DFT results

r2SCAN predicts that In2(HPO3)3 (P63/m) has a P 3p electron count per atom (filled states) of 1.4, a phosphorus 3p band centre (filled states only, valence band top at zero) of -4.67 eV, an O 2p electron count per atom (filled states) of 5.0 and an oxygen 2p band centre (filled states only, valence band top at zero) of -2.14 eV.

r2SCAN predicts that YCo2CP (Cmcm, orthorhombic) (remark: metallic, and in good metals electrons carry most of the heat) has a Pugh's ratio B/G of 1.72, a longitudinal elastic wave velocity (vl) of 6.82 km/s, a shear wave velocity of 3.90 km/s, an average speed of sound of 4.34 km/s, a characteristic Debye temperature Θ of 556 K and a minimum lattice contribution to the thermal conductivity of 1.5 W/m-K.

HSE06 predicts that Sn2AsSe (I41/amd, tetragonal) has a computed energy band gap of 0.00 eV.

r2SCAN predicts that SrMgZnF6 (P-31c) has a stiffness matrix element C11 of 122 GPa, a stiffness matrix element C12 of 62.1 GPa, a stiffness matrix element C13 of 56.4 GPa, a stiffness matrix element C33 of 88.3 GPa, a stiffness matrix element C44 of 40.9 GPa and a stiffness matrix element C15 of 14.5 GPa.

r2SCAN predicts that SrHfSiO5 (C2/c, monoclinic) has a bulk modulus −V(∂P/∂V) of 119 GPa.

r2SCAN predicts that HfNiRuZn (Pmmm) has a stiffness matrix element C44 of 108 GPa, a stiffness matrix element C55 of 110 GPa and a stiffness matrix element C66 of 89.7 GPa.

r2SCAN gives LiEuPd2As2 (P-3m1, trigonal) an atomic volume of 18.2 A^3/atom.

r2SCAN + spin-orbit coupling gives La3MgCo8 (R3m, rhombohedral) a spin-only magnetisation of 0.17 T.

r2SCAN+rVV10 gives KCa2PuBr8 (P2/m, monoclinic) a magnitude of ms(Pu) with SOC of 4.64 μ_B and a net spin moment with SOC of 4.86 μB per formula unit.

r2SCAN+rVV10 predicts that Ba6GaBr5 (C2/m, monoclinic) has a Br 4p electron count per atom (filled states) of 5.7 and a Br 4p-band center vs. EF (occupied states) of -6.16 eV.

r2SCAN gives perovskite potassium trifluorozincate (Pm-3m, cubic) a stiffness matrix element C11 of 145 GPa, a stiffness matrix element C12 of 54.7 GPa and a stiffness matrix element C44 of 36.9 GPa. In the lab, it shows a C11 of 134.5 GPa, a C12 of 52.7 GPa and a C44 of 38.1 GPa.

r2SCAN predicts that YbGa (Pm-3m, cubic) has a bulk modulus B of 55 GPa.

r2SCAN+rVV10 gives Ba2SrCaTe4 (P2/m) a minimum calcium–tellurium bond distance d_min of 3.27 Å, a minimum strontium–tellurium bond distance d_min of 3.33 Å and a minimum barium–tellurium bond distance d_min of 3.44 Å.

r2SCAN shifted to the HSE06 gap predicts that ThZrN2Te (P21/m, monoclinic) has a refractive index n (λ → ∞) of 2.84, an ε_inf of 8.08, a RI at 589 nm of 3.12, an optical birefringence (λ → ∞) of 0.253, an optical anisotropy Δn (589 nm) of 0.352 and an optical absorption edge at 1 μm⁻¹ (direct transitions only) of 2.60 eV.

r2SCAN gives CaAgW2O8 (P-1, triclinic) an electron band mass of 3.30 m0.

r2SCAN predicts that LaCeAg2O2Te2 (P4mm, tetragonal) has a m*_DOS (electrons) of 6.5 m0, a Nc at 300 K of 4.1e+20 per cm³, an energy separation to the next conduction band of the same spin of 0.00 eV, a mh* (DOS) of 18 m0, a VB effective density of states at 300 K of 2e+21 per cm³ and a valence-band separation Ev1 − Ev2 within the VBM spin channel of 0.80 eV.